Simulation summary

| compound | symmetry | case | functional | volume [Å³/atom] | measured |
|---|---|---|---|---|---|
| HfTi2VO8 | Cm | - | SevenNet-0+D3(BJ) (machine-learned potential) | 13 | - |
| GaPb | No. 119 | - | DFT-PBE | 27 | - |
| titanium(IV) chloride | No. 13 | - | PBE+D3(BJ) | 25 | TiCl4 (P21/c): volume = 29.62 Å³/atom (150 K, diffraction) |
| MoTaS3Se | No. 156 | - | rev-vdW-DF2 | 19 | - |
| PbSi5C3Ge3 | Pm | - | DFT-PBEsol | 16 | - |
| ordered Y5Ge1.5Si1.5 | No. 189 | under uniaxial strain of -1.5% in the [0001] direction | DFT-PBE | 25 | - |
| ordered ZnS0.5Se0.5 | No. 115 | under uniaxial strain of -1.2% in the [001] direction | PET-OMat-S (machine-learned potential) | 22 | - |
| AuLi2Sb | No. 216 | - | PET-MAD-S 1.6 (machine-learned potential) | 18 | volume = 16.71 Å³/atom (diffraction) |
| Sr2ZrSnO6 | Fm-3m | - | PET-OMat-S (machine-learned potential) | 14 | - |
| magnesium sulfide | No. 186 | +1.2% biaxial strain parallel to (0001) | PET-OMAD-S+D3(BJ) (machine-learned potential) | 22 | unstrained MgS (Fm-3m): volume = 17.61 Å³/atom (diffraction) |
| Ge7C | No. 156 | +1.6% biaxial strain parallel to (0001) | GFN1-xTB (tight binding) | 22 | - |
| BiSbSTe2 | No. 160 | +2% biaxial strain parallel to (0001) | PBEsol+D3(BJ) | 28 | - |
| TlLi3Se2 | Cmme | - | PET-OMat-S (machine-learned potential) | 32 | - |
| B2 NiAl | Pm-3m | -2% biaxial strain in the (110) plane | DFT-PBEsol | 11 | unstrained NiAl (Pm-3m): volume = 11.96 Å³/atom (diffraction) |
| C3Si5 | No. 15 | - | PET-OMAD-S (machine-learned potential) | 13 | - |
| AuCrO2 | No. 166 | at p = 10 GPa | DFT (r2SCAN) | 11 | - |